Simulation summary

At the LDA level, NbIrCo2 [P4/mmm, #123] shows a volume per atom of 12.5 A^3/atom.
According to HSE, TiBiS2 [P-6m2, #187] has a calculated Eg of 0.00 eV.
According to r²SCAN, Cu3Ni3Sn2 [Fmmm, #69] (+3% isotropic strain within the (100) plane) (remark: without LO-TO splitting) has a maximum zone-center phonon frequency (no LO-TO splitting) of 246 cm^-1.
According to GGA-PBEsol, CsLiO [P4/nmm] has an E_form of -1.47 eV per atom.
According to r²SCAN, GeCrTe3 [R-3, #148] has a net magnetic moment μ of 0.60 μB per atom. In experiments on it, the net moment is 0.6 μB/atom (roughly, at 2 K, by SQUID magnetometry, on a single crystal).
According to r²SCAN, SnZrSe4 [I-4, #82] has a direction-averaged hole mass mh (harmonic mean) of 0.883 m_e.
At the GGA-PBEsol level, ScAuAg [I4mm, #107] (+2% uniaxial strain parallel to [110]) shows a softest optical mode frequency at q = 0 (negative if unstable) of 103.0 cm^-1.
According to r²SCAN, vacancy-ordered double perovskite cesium hexabromozirconate (cell parameters taken from Rb2ZrBr6) has an avg. NN distance rNN of 2.892 angstrom and an average nearest-neighbor distance at the 12-coordinate Cs site of 3.808 angstrom.
According to r²SCAN+D3(BJ), wurtzite boron monophosphide [P63mc, #186] (remark: doubtful) has a static dielectric constant κ of 8.8. When BP (phase not stated) is measured, the static permittivity is 11 (zero frequency).
According to r²SCAN, SrY2F8 [C2/m] (-0.5% uniaxial strain along [001]) (remark: without LO-TO splitting) has a maximum zone-center phonon frequency (no LO-TO splitting) of 458 cm^-1.
According to r²SCAN, Ga3B4P7 [I-4m2, #119] (external pressure of 6 GPa) has a softest optical mode frequency at q = 0 (negative if unstable) of 85.80 cm^-1.
According to r²SCAN+SOC, ZrCoNiSi2 [I-4m2, #119] has a net magnetic moment μ of 0.26 μB per atom.
According to r²SCAN, Mg2RuGa [Imm2, #44] has a N(E) within ~0.2 eV of EF of 0.221 states/eV per atom, a mean carrier speed at the Fermi energy of 5.851 10⁵ m/s, a ħω_p (directional average) of 3.577 eV and a direction-averaged ρλ of 23.46 10⁻¹⁶ Ω m².
At the PBEsol+SOC level, TiRhAg2 [I4/mmm, #139] shows a N(E) within ~0.2 eV of EF of 0.421 states/eV per atom and a mean carrier speed at the Fermi energy of 3.999 10⁵ m/s.
According to HSE06+D3(BJ), C4N6 [Cmce] (at 6 GPa) (remark: without LO-TO splitting) has a maximum zone-center phonon frequency (no LO-TO splitting) of 2437 cm^-1.
According to BEEF-vdW, bismuth trisulfide [P21/c, #14] has a volume per atom of 27.9 A^3/atom. Experiment gives Bi2S3 (Pnma) a volume of 25.11 Å³/atom (diffraction).
At the GGA-PBEsol level, LaSO [Cmce] shows an E_form of -2.71 eV per atom.
At the r²SCAN level, gallia [Pbcn, #60] (-1% isotropic strain within the (100) plane) shows a calculated direct band gap of 3.530 eV. In the lab, unstrained Ga2O3 (β, C2/m) shows a smallest direct gap of 4.9 eV (ARPES).
At the rVV10 level, PNO2F6 [Cmmm] (remark: without LO-TO splitting) shows a maximum zone-center phonon frequency (no LO-TO splitting) of 2320 cm^-1.
According to GGA-PBEsol, Zr2SSeTe2 [P3m1] has a N(E) within ~0.2 eV of EF of 0.493 states/eV per atom.
According to SCAN+rVV10, Mg4TiSiO8 [F-43m] has an E_form of -3.21 eV per atom.
At the LDA level, Rb2KTcO4 [I-4, #82] (external pressure of 7.5 GPa) shows a volume per atom of 16.0 A^3/atom.
According to LDA, PSeCl [P3m1, #156] (remark: doubtful) has an average electronic part of the relative permittivity of 13.43 and a long-wavelength index of refraction (isotropic average) of 3.665.
At the HSE level, CdAlSbSe [R3m] (-3.6% biaxial strain in the (0001) plane) shows a calculated Eg of 1.06 eV.